With r2SCAN-L, we obtain for Tl2Hg3Te4 (C2/c, #15) an a-axis lattice constant of 13.134 angstrom, a unit-cell parameter b of 7.461 angstrom, a cell parameter along the c axis of 14.316 angstrom and a lattice angle β of 117.13 degrees. With MS2, we obtain for xenotime TmPO4 (remark: 4f levels left out) a theoretical minimum direct band gap of 6.67 eV. Calculations on Bi4O3(BO3)2 (P21/c) with r2SCAN+D3 (remark: of the electrons alone, at long wavelengths) yield an index of refraction of 2.25 and a birefringence δ of 0.0405. Measurements on LiF (Fm-3m) find a zone-centre LO phonon of 662 cm⁻¹ (cubic). Calculations on LiF (Fm-3m, #225) with RPBE yield a highest zone-centre mode frequency (LO/TO splitting included) of 596 cm⁻¹ and a wavenumber of the LO mode at the zone centre of 596 cm⁻¹. Experimentally, Sc2Co (I4/mcm) has a = 6.377, c = 5.618 Å (diffraction). Calculations on Sc2Co (I4/mcm, #140) with rev-vdW-DF2 yield an a-axis lattice constant of 6.234 angstrom and a cell parameter along the c axis of 5.601 angstrom. Calculations on CsCl-type LaAg with PBE+D3 yield a formation enthalpy of -0.22 eV atom⁻¹. With vdW-DF-cx, we obtain for NaLuS2 (R-3m, #166) a formation enthalpy of -1.91 eV atom⁻¹. In experiments on GaS (P63/mmc), the volume is 21.57 Å³/atom (diffraction). Calculations on hexagonal GaS with B3LYP (remark: it relaxed far from the starting structure) yield an average volume per atom of 32.7 Å3/atom. With MS2, we obtain for mullite-type PbAlO(BO3) a bulk modulus of 85 GPa. In experiments on Co2FeGe (Fm-3m), the formation enthalpy is -46.39 kJ/mol, or -0.1202 eV/atom (powder, 298 K, high-temperature direct synthesis calorimetry). Calculations on Heusler Co2FeGe (Fm-3m, #225) with OFR2 yield a formation enthalpy of -0.18 eV atom⁻¹. When KOs2O6 (Fd-3m) is measured, the Debye temperature is 280 K (β-pyrochlore). With r2SCAN+rVV10, we obtain for β-pyrochlore KOs2O6 a longitudinal sound speed cl of 5.91 km s⁻¹, a transverse sound speed cT of 3.46 km s⁻¹ and a Debye temperature TD of 471 K. With B3LYP, we obtain for LaVI5O16 (P21/c) a formation enthalpy of -0.93 eV atom⁻¹. Measurements on V2O3 (phase not stated) find a band gap of 0.6 eV (approximate, insulating phase below about 150 K). With DFT-HSE06, we obtain for corundum-type V2O3 (R-3c) a theoretical energy gap of 2.05 eV. Experimentally, Cr5B3 (I4/mcm) has a volume of 9.18 Å³/atom (diffraction). Calculations on Cr5B3 (I4/mcm, #140) with r2SCANh yield an average volume per atom of 9.2 Å3/atom. In the lab, TiAl3 (I4/mmm) shows a formation enthalpy of -34 kcal/mol. With DFT-r2SCAN, we obtain for D022 TiAl3 (I4/mmm, #139) a formation enthalpy of -0.44 eV atom⁻¹. In experiments on TiN (Fm-3m), the volume is 9.49 Å³/atom (diffraction). With DFT-r2SCAN, we obtain for rock-salt TiN an average volume per atom of 9.5 Å3/atom. Calculations on orthorhombic GdScO3 with DFT-r2SCAN yield a Gd spin moment of 6.85 μ_B. Calculations on Cr2SiO4 (Fddd, #70) with r2SCAN+D4 yield a theoretical energy gap of 2.41 eV. In experiments on Fe2MnSi (Fm-3m), the volume is 10.92 Å³/atom (diffraction). Calculations on Fe2MnSi (Fm-3m) with DFT-PBEsol yield an average volume per atom of 10.5 Å3/atom. Experiment gives ZnTe (F-43m) a shear modulus of 23.5 GPa, a Young's modulus of 64 GPa (zincblende, isotropic polycrystal average), a Poisson's ratio of 0.31, a C11 of 71.3 GPa (300 K) and a C12 of 40.78 GPa (cubic, single crystal, 298 K, constant E). With DFT-r2SCAN, we obtain for ZnTe (F-43m, #216) a rigidity modulus μ of the isotropic aggregate of 25.3 GPa, a Young's modulus (isotropic average) of 64.9 GPa, a Poisson's ratio of a randomly oriented polycrystal of 0.283, an elastic modulus C11 of 71.9 GPa, an elastic modulus C12 of 38.9 GPa and an elastic modulus C13 of 38.9 GPa. With B3LYP, we obtain for LaTi2Al20 (Fd-3m, #227) a formation enthalpy of -0.31 eV atom⁻¹. Calculations on KBaB5O9 (P2_1/c, #14) with PBE0 yield a theoretical energy gap of 7.45 eV. As measured, MnS (F-43m) has a volume of 21.95 Å³/atom (diffraction). Calculations on beta-MnS with rVV10 yield an average volume per atom of 20.5 Å3/atom. Calculations on MgGa2S4 (C2/c, #15) with HSEsol yield a theoretical energy gap of 3.23 eV.